DFT results

Task: estimate the HISS result for Ge$_2$HfO$_8$Sn (space group Imm2, no. 44).
Answer: calculated minimum direct band gap 4.637 eV

Task: estimate the HSE12 result for a (110)-oriented film of As$_2$Cs$_2$In$_2$S (about 12 Å thick (on the ordered crystal's own axes)).
Answer: calculated minimum direct band gap 2.076 eV

Q: What does HSEsol give for Ca$_2$Hf$_3$O$_8$ (space group C2/m, no. 12)?
A: The calculated minimum direct band gap is 5.919 eV.

Q: What does HSE06+D3(BJ) give for a 2D sheet of SSeW (space group Pm, no. 6) (1 layer)?
A: The calculated minimum direct band gap is 2.132 eV and the hole effective mass m$_h$* harmonically averaged over directions is 0.379 m₀.
In the lab, SSeW (alloy, P63/mmc) shows an optical gap of 1.77 eV (1 layer, micro-photoluminescence peak).

Q: What does r²SCAN give for the (100) surface of Ga2O3 (space group Pbcn) (7.4 Å film)?
A: The calculated minimum direct band gap is 3.159 eV.
When bulk Ga2O3 (β, C2/m) is measured, the smallest direct gap is 4.9 eV (ARPES).

Task: estimate the rVV10 result for a 2D sheet of AsP$_3$ (space group Pm, no. 6) (1 layer).
Answer: calculated minimum direct band gap 1.853 eV

Task: estimate the HSE06 result for the (1 1 0) AsBaCu surface (space group I4$_1$md, no. 109) (7.8 Å film).
Answer: calculated minimum direct band gap 1.083 eV

Q: What does PBEsol give for Al$_2$As$_3$In (space group Cc, no. 9)?
A: The calculated minimum direct band gap is 1.106 eV.

Task: estimate the HSE06 result for the (11$\bar{2}$0) HgS$_2$SeZn$_2$ surface (space group P3m1, no. 156) (7.9 Å film).
Answer: calculated minimum direct band gap 2.431 eV

Q: What does HSE06 give for the (11-20) surface of LaPdAs (space group P63/mmc) (4.4 Å film)?
A: The calculated minimum direct band gap is 1.233 eV.

Q: What does SCAN+rVV10 give for AsCoTe (space group P2$_1$3, no. 198)?
A: The calculated minimum direct band gap is 0.732 eV.

Task: estimate the HLE17 result for a (101)-oriented film of FIRb (about 8 Å thick (on the ordered crystal's own axes), with Cs for the outermost Rb).
Answer: calculated minimum direct band gap 2.091 eV

Q: What does HSE06 give for the (001) surface of CoGeTe (space group Pbca) (11.0 Å film)?
A: The calculated minimum direct band gap is 1.025 eV.
Experiment gives bulk CoGeTe (orthorhombic, Pbca) a band gap of 0.6 eV (approximate).

Q: What does HSE06 give for the (11$\bar{2}$0) CaSn$_2$Te$_3$ surface (space group P$\bar{3}$m1, no. 164) (4.5 Å film)?
A: The calculated minimum direct band gap is 2.355 eV.

Q: What does PBEsol give for the (11-20) surface of Li2Ba2SbBi (space group P-6m2) (4.9 Å film)?
A: The calculated minimum direct band gap is 0.607 eV.

Q: What does HSEsol give for the (1 1 0) As$_2$BaCaZn surface (space group Cmc2$_1$, no. 36) (16.7 Å film)?
A: The calculated minimum direct band gap is 1.405 eV.

Q: What does HSE12+SOC give for the (0 1 0) AlInTe$_3$ surface (space group P2$_1$/c, no. 14) (16.2 Å film) (remark: doubtful: the cells may differ in a second way, such as a distortion that only some of them made, so their differences needn't come from the stated change)?
A: The calculated minimum direct band gap is 1.640 eV.

Q: What does HSE06 give for the (100) surface of SrS3 (space group P-421m) (6.7 Å film)?
A: The calculated minimum direct band gap is 2.626 eV.

Task: estimate the HISS result for the (0 0 1) surface of SrGeF$_6$ (strontium hexafluorogermanate) (space group Fm$\bar{3}$m, no. 225) (12.6 Å film).
Answer: calculated minimum direct band gap 9.362 eV

Task: estimate the r²SCAN result for the (11-20) surface of SrCaNCl (space group R3m) (3.7 Å film).
Answer: calculated minimum direct band gap 1.204 eV

Q: What does HISS give for a 2D sheet of Mo$_2$SSe$_2$Te (space group Cm, no. 8) (2 layers)?
A: The calculated minimum direct band gap is 1.712 eV.

Task: estimate the r²SCAN result for the (001) surface of NaGaAs (space group C2/m) (21.3 Å film).
Answer: calculated minimum direct band gap 0.923 eV

Q: What does HISS give for the (1 0 0) CdK$_2$S$_4$Sn surface (space group C2, no. 5) (10.6 Å film)?
A: The calculated minimum direct band gap is 3.407 eV.

Q: What does PBEsol give for the (11$\bar{2}$0) hexagonal lanthanum oxysulphide surface (8.0 Å film)?
A: The calculated minimum direct band gap is 2.670 eV.

Task: estimate the PBEsol result for the (0 0 1) GeO$_4$Ra$_2$ surface (space group I4/mmm, no. 139) (6.7 Å film).
Answer: calculated minimum direct band gap 1.948 eV

Q: What does r²SCAN give for CdS$_3$Zn$_2$ (space group Cc, no. 9)?
A: The calculated minimum direct band gap is 2.189 eV.

Task: estimate the HSE06 result for AsCuTe$_3$ (space group Cmc2$_1$, no. 36).
Answer: calculated minimum direct band gap 0.513 eV

Q: What does vdW-DF3-opt1 give for the (0 1 0) AsBa$_2$HgSb surface (space group P2$_1$/m, no. 11) (14.1 Å film)?
A: The calculated minimum direct band gap is 0.833 eV.

Q: What does HSE06 give for the (1 0 0) As$_4$Cd$_2$GeSn surface (space group I$\bar{4}$, no. 82) (12.0 Å film)?
A: The calculated minimum direct band gap is 1.130 eV.

Q: What does PBEsol give for the (1 0 0) Al$_3$GaInP$_5$ surface (space group Imm2, no. 44) (5.9 Å film)?
A: The calculated minimum direct band gap is 0.570 eV.

Task: estimate the HSE06 result for the (1 0 0) AuBr$_4$Cl$_2$CuRb$_2$ surface (space group I4/mmm, no. 139) (11.1 Å film).
Answer: calculated minimum direct band gap 1.142 eV

Task: estimate the HSE06 result for the (1 1 0) LaNb$_2$O$_6$ surface (space group C2/m, no. 12) (7.3 Å film).
Answer: calculated minimum direct band gap 1.922 eV